Computed values

Substitutional Ge on the Ga site (site 2 of 4) in ordered GaP0.125As0.875 in R3, rhombohedral (1 out of 16) was studied in r²SCAN+D3(BJ)-ATM, where its highest spin magnetic moment among all atomic sites equals 0.100 Bohr magnetons.
A neutral vacant Ir site in YIrZn4 in F-43m, cubic (simulation box of 24 atoms) was studied in r²SCAN, where its highest spin magnetic moment among all atomic sites equals 0.054 Bohr magnetons.
V2Pt2S3Se5 in P1 was studied in r²SCAN+rVV10, where its highest spin magnetic moment among all atomic sites equals 1.189 Bohr magnetons.
Sr2UNiO6 in Fm-3m was studied in r²SCAN, where its highest spin magnetic moment among all atomic sites equals 1.591 Bohr magnetons, its Voigt-Reuss-Hill Poisson ratio ν_VRH equals 0.321, its vL (polycrystal) equals 5.481 km/s, its transverse wave speed cT in a polycrystalline solid equals 2.812 km/s and its Debye temperature from elastic constants equals 392.6 K.
Within GGA-PBEsol, RbFeS2 in Immm, orthorhombic is found to have a highest spin magnetic moment among all atomic sites of 2.442 Bohr magnetons. Experimentally, RbFeS2 (C2/c) has an ordered moment of 1.83 μB (for Fe).
Tb2O2Te (terbium oxytelluride) in I4/mmm, tetragonal was studied in HSE, where its highest spin magnetic moment among all atomic sites equals 5.902 Bohr magnetons.
Within HSE06+D3(BJ), V2Sn3S10 in C2/m, monoclinic is found to have a highest spin magnetic moment among all atomic sites of 1.202 Bohr magnetons.
Cs2UI6 in Fm-3m, cubic was studied in PBEsol+U, where its highest spin magnetic moment among all atomic sites equals 2.176 Bohr magnetons.
Within PBEsol+U, MgZnPbMnO6 in R3, rhombohedral is found to have a highest spin magnetic moment among all atomic sites of 2.814 Bohr magnetons and a formation energy referenced to the R3 phases of Mg2PbMnO6 and Zn2PbMnO6 of 5.960 meV per atom.
Within GGA-PBEsol, perovskite scandium chromite (remark: not the ground state) is found to have a highest spin magnetic moment among all atomic sites of 2.430 Bohr magnetons. Measurements on it find an ordered moment of 2.7 μB (for Cr, 1.5 K, neutron powder diffraction).
SrV3O7 in Pmmn was studied in r²SCAN, where its highest spin magnetic moment among all atomic sites equals 0.779 Bohr magnetons.
Within r²SCAN+rVV10, KMnF4 (potassium tetrafluoromanganate(III)) in P2_1/c, monoclinic is found to have a highest spin magnetic moment among all atomic sites of 3.416 Bohr magnetons. As measured, KMnF4 (P21/c) has an ordered moment of 2.83 μB (for Mn, 1.5 K, neutron powder diffraction).
Within TASK, ZnBi2MnO6 in R3 is found to have a highest spin magnetic moment among all atomic sites of 3.067 Bohr magnetons.
A neutral vacant S site in NiSO4 (nickel sulfate) in Cmcm, orthorhombic (simulation box of 48 atoms) was studied in r²SCAN (remark: not the ground state), where its highest spin magnetic moment among all atomic sites equals 1.745 Bohr magnetons.
The (11-20) surface of V2O3 (vanadium sesquioxide) in R-3, rhombohedral (7.2 Å slab) was studied in GGA-PBEsol, where its highest spin magnetic moment among all atomic sites equals 1.454 Bohr magnetons.
HfTi2VO8 in Cm, monoclinic was studied in r²SCAN, where its highest spin magnetic moment among all atomic sites equals 0.799 Bohr magnetons.
Within r²SCAN+rVV10, CaV2O5 in Pmmn, orthorhombic (remark: not the ground state) is found to have a highest spin magnetic moment among all atomic sites of 0.778 Bohr magnetons.
Within HSE03, the (0001) surface of NaMnCl3 (sodium manganese trichloride) in R-3, rhombohedral (12.3 Å slab) (remark: doubtful: the result may have an error that comes from the set-up or the analysis) is found to have a highest spin magnetic moment among all atomic sites of 4.609 Bohr magnetons.
Within r²SCAN, substitutional As on the Se site in YSeF (yttrium fluoroselenide) in P-6m2, hexagonal (5.56% As substitution) (remark: doubtful) is found to have a highest spin magnetic moment among all atomic sites of 0.479 Bohr magnetons.
Within r²SCAN, the (001) surface of HoB12 in Fm-3m (7.4 Å film) is found to have a highest spin magnetic moment among all atomic sites of 3.883 Bohr magnetons.
LiUN2 (001) in I4_1/amd, tetragonal (5.5 Å slab) was studied in r²SCAN, where its highest spin magnetic moment among all atomic sites equals 1.077 Bohr magnetons.
Within HSE, double perovskite La2ZnRhO6 is found to have a highest spin magnetic moment among all atomic sites of 0.633 Bohr magnetons.
GdY3Sc4O12 in Pm, monoclinic was studied in SCAN+rVV10, where its highest spin magnetic moment among all atomic sites equals 6.836 Bohr magnetons.
Within PBEsol+U, wolframite-type NiMoO4 in P2/c (remark: not the ground state) is found to have a highest spin magnetic moment among all atomic sites of 1.789 Bohr magnetons. When NiMoO4 (C2/m) is measured, the ordered moment is 1.62 μB (for Ni, 1.5 K, neutron powder diffraction).
CmO in Fm-3m, cubic was studied in PBEsol+U (remark: not the ground state), where its highest spin magnetic moment among all atomic sites equals 6.472 Bohr magnetons.
Within r²SCAN, a neutral N vacancy (next to 1 Al, 2 Ga and 1 Sc) in Sc3Ga3Al2N8 in P-4 (32-atom cell) is found to have a highest spin magnetic moment among all atomic sites of 0.108 Bohr magnetons.
Within r²SCAN, substitutional H on the O site (3-fold site) in M-type yttrium tantalate (1 out of 16) (remark: doubtful: differences from other cells or methods may come from unequal k-meshes, smearings or other settings) is found to have a highest spin magnetic moment among all atomic sites of 0.347 Bohr magnetons.
PuPt2Si2 (100) in P4/nmm, tetragonal (4.2 Å slab) was studied in GGA-PBEsol (remark: not the ground state; doubtful: differences from other cells or methods may come from unequal k-meshes, smearings or other settings), where its highest spin magnetic moment among all atomic sites equals 4.986 Bohr magnetons.
Substitutional Ba on the Nb site in wolframite-type scandium niobate (1 out of 4) was studied in GGA-PBEsol, where its highest spin magnetic moment among all atomic sites equals 0.444 Bohr magnetons.
K2NiBr5 in I4mm was studied in HLE17, where its highest spin magnetic moment among all atomic sites equals 0.858 Bohr magnetons.
Substitutional Te on the I site in a sheet of AcFI2 (1 out of 18) was studied in r²SCAN (remark: doubtful), where its highest spin magnetic moment among all atomic sites equals 0.688 Bohr magnetons.
Within r²SCAN+D3(BJ), a neutral Ar interstitial in NbVI6 in P-31m, trigonal (simulation box of 24 atoms) is found to have a highest spin magnetic moment among all atomic sites of 2.529 Bohr magnetons.